Simulation summary

formula  symmetry  case  functional  remark  result  expt.
MgRuO4F  C2/m  -  PBEsol+DMFT  -  maximum PM-phase persistent d-shell moment 0.476 Bohr magnetons; largest instantaneous d-shell magnetic moment 1.707 Bohr magnetons; quasiparticle mass renormalisation 1.340  -
Rb2Mg2AsSb  P4mm  -  optPBE-vdW  -  theoretical VBM–CBM gap 0.9 eV  -
TaRh2  Cmcm  -3.6% biaxial strain in the (010) plane, other dimensions held  r²SCAN  -  density of states N(E) averaged over approximately EF ± 0.2 eV 0.597 states/eV per atom; elastic strain energy 80.80 meV per atom; average in-plane stress (σxx + σyy)/2 (tensile > 0) -26.25 GPa  -
NbZr3Ti2N6  P-3m1  -  N12  -  volume per atom 11 Å³ per atom  -
LuOI (lutetium oxide iodide)  P4/nmm  -  rev-vdW-DF2  -  volume per atom 23 Å³ per atom  volume 22.80 Å³/atom (293 K, diffraction)
V2Al3  C2/m  -2% uniaxial strain along [001]  revTPSS  -  density of states N(E) averaged over approximately EF ± 0.2 eV 0.387 states/eV per atom  -
AsTeS  C2/m  -  PET-OMAD-S (machine-learned potential)  doubtful: it relaxed to a cell whose proportions differ from the given one's by over 8%; without LO-TO splitting  maximum zone-center phonon frequency (no LO-TO splitting) 365 cm⁻¹  -
stannite Cu2HgSnSe4  I-42m  +1.5% shear strain between [001] and [110]  HSE  -  theoretical minimum direct band gap 0.303 eV  unstrained Cu2HgSnSe4 (tetragonal, I-42m): band gap 0.17 eV
Na2TlPSe4  I-42m  -  evGW0@r2SCAN  -  theoretical VBM–CBM gap 3.5 eV  -
wurtzite aluminium nitride  P63mc  -  GGA-PBEsol  -  volume per atom 10 Å³ per atom  volume 10.43 Å³/atom (diffraction)
CsRbCaCl4  I4mm  +2.4% (001) biaxial strain, out-of-plane dimension fixed  r²SCAN  without LO-TO splitting  maximum zone-center phonon frequency (no LO-TO splitting) 247 cm⁻¹  -
orthorhombic mercury oxide  -  -  rVV10  -  theoretical VBM–CBM gap 1.0 eV  band gap 1.9 eV (powder)
BaSrCa2Zn2Te6  Amm2  -  r²SCAN  -  hole effective mass (harmonic mean over directions) 0.411 m0; maximum zone-centre vibrational frequency of the computational cell 200.2 cm⁻¹; mixing energy relative to BaCaZnTe3 and SrCaZnTe3 in the Cmcm structure 2.415 meV per atom  -
Rb4HgSb2  R-3m  -  GGA-PBEsol  -  hole effective mass (harmonic mean over directions) 1.693 m0; Hill-averaged shear modulus GH 5.35 GPa; Hill Young's modulus EH 13.99 GPa; elastic stiffness coefficient c11 20.84 GPa; elastic stiffness coefficient c12 7.40 GPa  -
Na3TeF  Pm-3m  -2.4% biaxial strain in the (001) plane  r2SCAN+D3(BJ)  -  volume per atom 19 Å³ per atom  -
Zn2PCl2  C2/m  -  r²SCAN  -  effective mass of electrons 0.40 m0  -